Simulation summary

compound, space group, case, method, remark, result, expt.
HfTaSi2, Immm, -, PBE, -, density of states within about 0.2 eV of the Fermi level 0.403 states/eV per atom; mean Fermi velocity 6.530 10⁵ m/s, -
fcc Co, -, -, r²SCAN, -, density of states within about 0.2 eV of the Fermi level 0.648 states/eV per atom; mean Fermi velocity 5.401 10⁵ m/s; spin polarisation near the Fermi level -60.73 %; largest spin moment on one atom 1.891 μB, "Co (cubic close-packed (fcc), nanocrystalline, Fm-3m): ordered moment 1.8 μB (film, 21.6 nm, for Co, 300 K, SQUID magnetometry)"
ZrTlAlAs2, P-4m2, lattice parameters set to TiTlAlAs2 values, PBEsol, -, density of states within about 0.2 eV of the Fermi level 0.623 states/eV per atom, -
RhCo, R-3m, -, PBEsol, -, density of states within about 0.2 eV of the Fermi level 1.523 states/eV per atom; mean Fermi velocity 3.440 10⁵ m/s; spin polarisation near the Fermi level -27.08 %; largest spin moment on one atom 1.853 μB, -
NaGaSSe, -, "nanosheet, lattice parameters set to InGaSSe values", PBE, -, density of states within about 0.2 eV of the Fermi level 1.422 states/eV per atom, -
Fe2CoNi, Pmmm, -, WC, -, density of states within about 0.2 eV of the Fermi level 0.945 states/eV per atom; mean Fermi velocity 3.130 10⁵ m/s; spin polarisation near the Fermi level -60.04 %; largest spin moment on one atom 2.688 μB, -
MnP-type NiGe, -, pressurized to 6 GPa, LDA (VWN), -, density of states within about 0.2 eV of the Fermi level 0.276 states/eV per atom, -
ZrN, P63/mmc, -0.5% uniaxial strain along [0001], r²SCAN, -, "density of states within about 0.2 eV of the Fermi level 0.259 states/eV per atom; energy relative to the unstrained cell 0.524 meV/atom; uniaxial stress, positive in tension -2.589 GPa", -
TaNbC2, P-6m2, -, PBE, -, density of states within about 0.2 eV of the Fermi level 0.845 states/eV per atom; mean Fermi velocity 3.438 10⁵ m/s; shear modulus (Hill average) 116.9 GPa; Young's modulus (Hill average) 307.9 GPa; elastic constant C11 482.2 GPa; elastic constant C12 165.1 GPa, -
HgBiO2, P63/mmc, -, PBE+D3, -, density of states within about 0.2 eV of the Fermi level 0.562 states/eV per atom, -
SrCaMn2O6, Fm-3m, -, PBE, not the ground state; doubtful, density of states within about 0.2 eV of the Fermi level 0.175 states/eV per atom; spin polarisation near the Fermi level 97.28 %, -
MnFePd2, Pmmm, lattice parameters set to MnFeNi2 values, PW91, -, density of states within about 0.2 eV of the Fermi level 0.753 states/eV per atom; mean Fermi velocity 3.616 10⁵ m/s; spin polarisation near the Fermi level -45.90 %; largest spin moment on one atom 3.502 μB, -
Ba2TiTaO6, P4/mmm, +1.2% biaxial strain in the (100) plane, PBE, -, density of states within about 0.2 eV of the Fermi level 0.223 states/eV per atom, -
Cu2Fe2PAs, P4mm, -, PBEsol, -, density of states within about 0.2 eV of the Fermi level 0.725 states/eV per atom; spin polarisation near the Fermi level 5.52 %; largest spin moment on one atom 1.005 μB, -
TiWN, Cm, -, LAK, -, density of states within about 0.2 eV of the Fermi level 0.322 states/eV per atom, -
Ba2Si3, Imm2, on the lattice of Ba2Ge3, r²SCAN, -, density of states within about 0.2 eV of the Fermi level 0.576 states/eV per atom, -
TiNbCu2, Pmm2, pressurized to 8 GPa, r²SCAN, -, density of states within about 0.2 eV of the Fermi level 0.645 states/eV per atom; mean Fermi velocity 4.142 10⁵ m/s, -
ScCrH2, Pmmm, uniaxial strain ε = +1% along [001], PBE, -, density of states within about 0.2 eV of the Fermi level 0.417 states/eV per atom; mean Fermi velocity 3.218 10⁵ m/s; spin polarisation near the Fermi level -11.62 %; largest spin moment on one atom 1.789 μB, -
CoFe, Cmmm, uniaxial strain ε = +0.5% along [001], SCAN, -, "density of states within about 0.2 eV of the Fermi level 0.483 states/eV per atom; mean Fermi velocity 5.724 10⁵ m/s; spin polarisation near the Fermi level -43.56 %; largest spin moment on one atom 2.783 μB; energy relative to the unstrained cell 0.083 meV/atom; uniaxial stress, positive in tension 1.593 GPa", unstrained CoFe (Pm-3m): ordered moment 2.9 μB (for Fe)
ReSSe, R3m, -, LDA, -, density of states within about 0.2 eV of the Fermi level 0.688 states/eV per atom; mean Fermi velocity 3.494 10⁵ m/s, -
TiPtNi2Si4, Pm, lattice parameters set to ZrPtNi2Si4 values, r²SCAN, -, density of states within about 0.2 eV of the Fermi level 0.444 states/eV per atom, -
ZrSi2CGe2, Imm2, -, PBEsol, doubtful, density of states within about 0.2 eV of the Fermi level 0.327 states/eV per atom, -
Nb3Sn, Pm-3m, -, PBEsol, -, density of states within about 0.2 eV of the Fermi level 1.028 states/eV per atom, -
Cu4PdNiSn2, Pmm2, -3% biaxial strain in the (001) plane, r²SCAN, -, "density of states within about 0.2 eV of the Fermi level 0.353 states/eV per atom; energy relative to the unstrained cell 16.91 meV/atom; mean in-plane stress, positive in tension -6.343 GPa", -
Mg3Cd, Pm-3m, lattice parameters set to Mg3Tm values, LDA, -, density of states within about 0.2 eV of the Fermi level 0.502 states/eV per atom; mean Fermi velocity 10.56 10⁵ m/s, -
MnCoPd2, Pmmm, -, r²SCAN, -, density of states within about 0.2 eV of the Fermi level 0.700 states/eV per atom; mean Fermi velocity 3.665 10⁵ m/s; spin polarisation near the Fermi level -61.76 %; largest spin moment on one atom 4.012 μB, -
Ta2NbW3, Cmmm, -2% (001) biaxial strain, r²SCAN, -, "density of states within about 0.2 eV of the Fermi level 0.696 states/eV per atom; energy relative to the unstrained cell 12.50 meV/atom; mean in-plane stress, positive in tension -6.278 GPa", -
MgCrPCl, R3m, -, PBE+D3(BJ), -, density of states within about 0.2 eV of the Fermi level 0.356 states/eV per atom; mean Fermi velocity 2.633 10⁵ m/s; spin polarisation near the Fermi level 95.83 %; largest spin moment on one atom 3.581 μB, -
hcp Os, -, -, LDA+SOC, -, density of states within about 0.2 eV of the Fermi level 0.607 states/eV per atom; mean Fermi velocity 7.619 10⁵ m/s, -
NiAuSn8, C222, on the lattice of PdAuSn8, PBEsol, -, density of states within about 0.2 eV of the Fermi level 0.404 states/eV per atom, -
BaSi2, P6/mmm, -, PBEsol, -, density of states within about 0.2 eV of the Fermi level 0.582 states/eV per atom; shear modulus (Hill average) 30.89 GPa; Young's modulus (Hill average) 78.44 GPa; elastic constant C11 88.12 GPa; elastic constant C12 52.81 GPa; elastic constant C13 32.34 GPa, -
TiSSe, P21/m, -, r²SCAN, -, density of states within about 0.2 eV of the Fermi level 0.179 states/eV per atom, -